First-principles data

In the lab, InP0.6As0.4 (alloy, F-43m) shows a band gap of 0.93 eV (film, 4 K, photoluminescence). At the HSE03 level, ordered InP0.6As0.4 (space group Cm) shows a computed widest gap near the Fermi level of 0.783 eV and a computed gap between filled and empty levels of 0.783 eV.

In experiments on bulk Si3N4 (amorphous), the band gap is 5.0 eV (approximate value). At the r²SCAN level, a (0001)-oriented surface of beta-trisilicon tetranitride (space group P63/m) (film 7.3 angstroms in thickness) shows a computed band gap of 2.3 eV.

At the r²SCAN level, Ge4Ni4Pd3Si (space group Fmm2) shows a density of states within about 0.4 eV of the Fermi level of 0.393 states/eV per atom.

At the GGA-PBEsol level, Y3Ti5CdSi6 (space group P31m) shows a volume of 20 Å³/atom.

According to GGA-PBEsol, a (010)-oriented surface of MgPbS2 (space group Pmmn) (film 11.4 angstroms in thickness) has a surface energy of 0.2 J/m2.

When GaSb (F-43m) is measured, the band gap is 0.75 eV (zincblende, 300 K, direct). At the PBE0@PBE level, zinc-blende GaSb (space group F-43m) shows a computed smallest direct gap of 1.603 eV.

At the GGA-PBEsol level, a (100)-oriented surface of copper silver sulfide (space group Cmcm) (film 7.8 angstroms in thickness) shows a surface energy of 0.3 J/m2.

At the BLYP+D3(BJ) level, a (010)-oriented surface of BrCuTe2 (space group P21/c) (film 4.8 angstroms in thickness) shows an ionization potential of 5.2 eV.